Calculated properties

Formula & Symmetry & System & experiment & Functional & Remark & Volume per atom [Å^3/atom] \\
\hline
HgV$_3$O$_7$ & No. 148 & - & - & PBE+U & - & 13.6 \\
chalcopyrite ZnSnP2 & I-42d & +1.5% uniaxial strain along [001] & - & PBE+D3(BJ) & - & 23.0 \\
ilmenite-type sodium niobate & No. 148 & - & volume 12.83 Å³/atom (diffraction) & MACE-MPA-0 (machine-learned potential) & - & 13.5 \\
Sn$_5$SeTe$_4$ & No. 12 & - & - & PET-OMat-S (machine-learned potential) & - & 31.8 \\
ScAlN$_2$ & No. 166 & +1% isotropic strain within the (10$\bar{1}$0) plane & - & GGA-PBEsol & - & 9.9 \\
pentatitanium trisilicide & No. 140 & - & Ti5Si3 (P63/mcm): volume 15.57 Å³/atom (diffraction) & PET-OMat-S (machine-learned potential) & - & 15.5 \\
NaLiFe$_2$F$_6$ & No. 38 & ↑↓↑↓ spin stacking of (100) planes & - & vdW-DF-cx & - & 10.9 \\
Hf$_3$NbN$_4$ & No. 12 & - & - & GGA-PBEsol & - & 11.2 \\
ErNdFe17 & R3m & - & - & GGA-PBE & - & 13.6 \\
rock-salt scandium nitride & No. 225 & +1.6% isotropic strain within the (001) plane & unstrained ScN (Fm-3m): volume 10.94 Å³/atom (diffraction) & PET-MAD-S 1.6 (machine-learned potential) & - & 11.5 \\
α-mercurous molybdate & - & ε_[001] = +2.4%, uniaxial & - & rev-vdW-DF2 & - & 16.6 \\
L12-ordered PtFe$_3$ & - & - & volume 14.49 Å³/atom (diffraction) & rVV10 & - & 13.3 \\
ScGaN2 & P4/mmm & - & - & GGA-PBEsol & - & 10.4 \\
NbGeSb & No. 129 & ε_[110] = +1.5%, uniaxial & - & GGA-PBEsol & - & 18.9 \\
4H-silicon carbide & - & +2.25% isotropic strain within the (0001) plane & unstrained SiC (R3m): volume 10.34 Å³/atom (diffraction) & non-SCC DFTB (tight binding) & - & 11.0 \\
HZO & No. 7 & - & - & GGA-PBE & - & 11.4 \\
WMoRu$_6$ & No. 187 & ε_[1$\bar{1}$00] = -2.25%, uniaxial & - & PET-OMAD-S (machine-learned potential) & - & 13.7 \\
carbon dioxide & No. 20 & - & CO2 (Pa-3): volume 14.82 Å³/atom (150 K, diffraction) & PET-OMAD-S (machine-learned potential) & - & 7.9 \\
WMoGeSi$_3$ & No. 99 & +2.4% isotropic strain within the (001) plane & - & LDA & - & 14.1 \\
Zn$_4$ZrSb$_2$As$_2$ & No. 123 & -1.5% isotropic strain within the (001) plane & - & GGA-PBEsol & - & 21.4 \\
NbN & Fm-3m & - & volume 10.52 Å³/atom (diffraction) & GGA-PBE & - & 10.9 \\
C11b NbSi2 & I4/mmm & - & NbSi2 (P6222): volume 14.60 Å³/atom (diffraction) & r²SCAN & - & 14.7 \\
beta-gallium oxide & No. 12 & ε_[100] = +3%, uniaxial & unstrained Ga2O3 (C2/m): volume 10.44 Å³/atom (273 K, diffraction) & PET-OMat-S (machine-learned potential) & - & 11.1 \\
Co$_4$Al$_3$Si & No. 146 & +0.8% isotropic strain within the (0001) plane & - & SevenNet-l3i5 (machine-learned potential) & - & 12.0 \\
β-tridymite silica & - & - & volume 15.23 Å³/atom (diffraction) & GGA-PBE & - & 17.6 \\
CrVBi$_2$ & No. 164 & -0.8% isotropic strain within the (0001) plane & - & GGA-PBEsol & - & 21.6 \\
cubic perovskite SrNbO$_3$ & - & +2.4% isotropic strain within the (001) plane & unstrained SrNbO3 (Pnma): volume 13.07 Å³/atom (diffraction) & PET-OMat-S (machine-learned potential) & - & 14.2 \\
zinc germanium nitride & No. 14 & -0.75% isotropic strain within the (001) plane & unstrained ZnGeN2 (Pna21): volume 11.40 Å³/atom (diffraction) & MACE-MPA-0 (machine-learned potential) & - & 12.3 \\
Ti$_8$CN$_3$ & No. 10 & ε_[010] = +3%, uniaxial & - & GFN1-xTB (tight binding) & doubtful: it relaxed to a cell whose proportions differ from the given one's by over 8% & 12.5 \\
HfZr$_3$O$_8$ & No. 47 & at 3 GPa & - & GGA-PBE & - & 10.9 \\
anatase TiO2 & I41/amd & - & volume 11.37 Å³/atom (298 K, diffraction) & GGA-PBEsol & - & 11.4 \\
TiVN2 & Pmm2 & +1% biaxial strain in the (010) plane & - & GGA-PBEsol & - & 9.1 \\